DFT results

1. rhombohedral Li7O6Ta (space group R3), -1.2% biaxial strain in the (0001) plane: r²SCAN+rVV10+SOC computed smallest direct gap 5.199 eV
2. orthorhombic Cd2O4Sn (space group Pbam), -2.4% biaxial strain in the (100) plane: PBEsol energy relative to the unstrained cell 10.84 meV/atom, mean in-plane stress, positive in tension -5.860 GPa
3. Cd3BeSeTe3 (space group Pmm2): r2SCAN (remark: without LO-TO splitting) highest zone-center phonon 433 cm-1
4. trigonal AsIn2N (space group P3m1), -3% biaxial strain in the (10-10) plane: r2SCAN (remark: doubtful) electron-phonon coupling constant λ 0.191, electrons' mean free path at 300 K 15.95 nm
5. rock-salt HfC (space group Fm-3m): WC volume 12 Å³/atom
6. AgCu (space group Pm-3m), on the lattice of PdCu: r2SCAN density of states within about 0.2 eV of the Fermi level 0.259 states/eV per atom, mean Fermi velocity 13.61 10⁵ m/s, Drude plasma energy (mean over directions) 9.588 eV, resistivity times mean free path, ρλ (mean over directions) 7.104 10⁻¹⁶ Ω m²
7. CdPbSe2 (space group P4/mmm): SevenNet-0 (machine-learned potential) elastic constant C44 17.28 GPa, Poisson's ratio (Hill average) 0.299, longitudinal speed of sound in a polycrystal 3.368 km/s, transverse speed of sound in a polycrystal 1.802 km/s, elastic Debye temperature 199.7 K
8. orthorhombic Cd4S3Se (space group Pmm2): r²SCAN+D4 lowest optical phonon at the zone centre (negative if imaginary) 40.02 cm⁻¹, mean electronic relative permittivity 5.745, long-wavelength refractive index (mean over directions) 2.397 [experiment: CdSe0.25S0.75 (alloy, P63mc): refractive index = 2.32 (film, transmission)]